DFT results

ZrHfS2Se2 [P-3m1, no. 164], (0001) biaxial strain, ε = -1% | HSEsol (remark: doubtful: the step to a band edge, which was taken from another method's bands, may not hold here) | theoretical minimum direct band gap: 1.628 eV
WHfO5 [I4mm, no. 107] | HSE06 | theoretical minimum direct band gap: 2.965 eV
cubic BP | vdW-DF2 | theoretical minimum direct band gap: 3.548 eV; vs observed: BP (F-43m): smallest direct gap 4.25 eV (film, photo- and electroreflectance)
WBa3O6 [R-3, no. 148], (0001) biaxial strain, ε = -0.8% | BLYP | theoretical minimum direct band gap: 3.162 eV